Computed values

K₂CuGa₃Se₆ in #15 / r2SCAN+D4 / E_f: -0.94 eV per atom
ErPO4 in I41/amd / RPBE / highest zone-centre mode frequency (LO/TO splitting included): 1121 cm⁻¹
Mn₅Si₃O₁₂ garnet / rVV10 / net spin moment: 0.15 Bohr magnetons per atom
boron carbide in #8 / DFT (r2SCAN) (remark: in the model cell's axes, which needn't be the real crystal's) / C11: 522 GPa / C12: 96.9 GPa / C13: 92.2 GPa / C33: 576 GPa / C44: 216 GPa / C66: 197 GPa
EuZnGeS₄ in #70 / r2SCAN+D4 / mean atomic volume: 22.4 Å^3/atom [lab value: volume = 23.04 Å³/atom (296 K, diffraction)]
Ag5IO6 in R-3c / DFT (PBEsol) / unit-cell parameter a: 5.836 Å / lattice parameter c: 32.582 Å [lab value: a = 5.937, c = 32.147 Å (diffraction)]
disodium octaborate in #14 / optB88-vdW / mean atomic volume: 10.4 Å^3/atom [lab value: volume = 10.60 Å³/atom (diffraction)]
RbClO3 in R3m / LAK / E_f: -0.84 eV per atom [lab value: formation enthalpy = -392.4 kJ/mol (298 K)]